A Cl-for-Br substitution (site 1 of 3) in K2TeBr6 (space group P21/c, monoclinic) (dopant: Cl, 8.33%) was studied in HSE06, where its calculated widest gap near the Fermi level equals 3.132 eV and its calculated gap between filled and empty levels equals 3.132 eV. Experimentally, undoped K2TeBr6 (P21/c) has an optical gap of 2.17 eV (optical).

The (001) surface of Pd2NiTe4 (space group C2/m, monoclinic) (11.6 Å thick) was studied in PBEsol, where its density of states within about 0.2 eV of the Fermi level equals 0.647 states/eV per atom.

Within PBEsol, the (10-10) surface of BaRh2In (space group P63/mmc, hexagonal) (4.0 Å thick) is found to have a work function of 2.83 eV.

A (100)-oriented film of Ti2RuSi2 (~9 Å thick, indexed on the ordered crystal's axes) was studied in PBEsol, where its work function equals 4.36 eV.

Within r2SCAN, a neutral native O interstitial in fluorite PuO2 (calculated in a cell of 24 atoms) (remark: doubtful) is found to have a density of states within about 0.4 eV of the Fermi level of 0.570 states/eV per atom and a spin polarisation near the Fermi level of 100 %.

Within r2SCAN, the (100) surface of Nb2Se (space group C2/m, monoclinic) (13.9 Å thick) is found to have a surface energy of 0.96 J/m2.

CuAg2InTiSe4 (space group P-42m, tetragonal) was studied in M06-SX (remark: doubtful: it includes the strain energy of another functional's geometry), where its energy of mixing from Ag3InTiSe4 and Cu3InTiSe4 in the P-43m structure equals -19.37 meV/atom.

Within LDA, the (110) surface of CsZnInP2 (space group C2/m, monoclinic) (11.9 Å thick) is found to have an ionization energy of 3.39 eV.

Within MS-B86bl, ordered YP0.75Sb0.25 (space group Cmmm, orthorhombic) is found to have a calculated band gap of 0.00 eV.

Within r2SCAN, a neutral native Cu interstitial in Y5AgCu2 (space group I4/mcm, tetragonal) (calculated in a cell of 32 atoms) is found to have a density of states within about 0.4 eV of the Fermi level of 1.038 states/eV per atom.

Within r2SCAN, PdNi7 (space group Fm-3m, cubic) is found to have a density of states within about 0.4 eV of the Fermi level of 1.155 states/eV per atom and a largest spin moment on one atom of 0.801 μB.

A Hg-for-In substitution in InBi (space group P-6m2, hexagonal) (site fraction 1/18) was studied in r²SCAN+SOC (remark: doubtful: the cells may differ in a second way, such as a distortion that only some of them made, so their differences needn't come from the stated change), where its density of states within about 0.4 eV of the Fermi level equals 0.488 states/eV per atom.

A Ga-for-Mg substitution in Ca2MgO3 (space group P-3m1, trigonal) (site fraction 1/4) was studied in HSE06, where its calculated widest gap near the Fermi level equals 3.068 eV, its calculated gap between filled and empty levels equals 0.637 eV, its net spin moment of the cell equals 1 μB and its largest spin moment on one atom equals 0.404 μB.

Within HSE06, Zr8Ga4CN3 (space group P-3m1, trigonal) is found to have a density of states within about 0.4 eV of the Fermi level of 0.279 states/eV per atom.

The (10-11) surface of In2Te3 (space group R-3c) (12.2 Å film) was studied in vdW-DF (remark: doubtful: it includes the strain energy of another functional's geometry), where its surface energy equals -0.06 J/m2.

Within r²SCAN+D4, Mg3BN3 (space group P63/m, hexagonal) is found to have a mean electron effective mass of 0.33 m_e.